Computed values

Calculations on CsW₂N₆ (space group Fd3̄m) (at p = 10 GPa) with PET-MAD-S 1.6 (machine-learned potential) yield a mean atomic volume of 15.2 A^3/atom. As measured, unstrained VN (NaCl type, Fm-3m) has a band gap of 0 eV (a metal, no gap). Calculations on VN (space group P6₃/mmc) (keeping the MoN lattice) with PBEsol yield a theoretical energy gap of 0.00 eV. Calculations on TaTe₂ (space group P6₃/mmc) with PBE+D3(BJ) yield a ΔHf of -0.32 eV per atom. With PBEsol, we obtain for HfZrNb₂N₄ (space group Pmm2) a mean atomic volume of 11.0 A^3/atom. With r2SCAN, we obtain for ZrMo₃N₄ (space group P3̄m1) an a-axis lattice constant of 2.901 Å, a length of lattice vector c of 11.51 Å, a D_calc of 8.612 g/cm³, a mean NN distance of 2.184 Å, a minimum first-shell coordination distance d_min of Mo of 2.161 Å and a d_max from Mo to its first coordination shell of 2.199 Å. Calculations on WMo₅ (space group P4/mmm) (uniaxial strain ∥ [001]: -0.8%) with LDA yield a mean atomic volume of 15.2 A^3/atom. Calculations on MgGeN₂ (space group R3m) with PBEsol (remark: without LO-TO splitting) yield a highest optical phonon frequency at Γ of 820 cm⁻¹. In experiments on unstrained BaBPF10 (P-62m), a = 10.225, c = 6.154 Å (single crystal, 200 K, single-crystal X-ray diffraction). With PBE, we obtain for BaBPF₁₀ (space group P6̄2m) (under biaxial strain of +0.5% in the (0001) plane) an a-axis lattice constant of 10.66 Å, a length of lattice vector c of 6.197 Å, a D_calc of 3.017 g/cm³, a mean NN distance of 1.633 Å, a minimum first-shell coordination distance d_min of Ba of 2.660 Å and a d_max from Ba to its first coordination shell of 3.009 Å.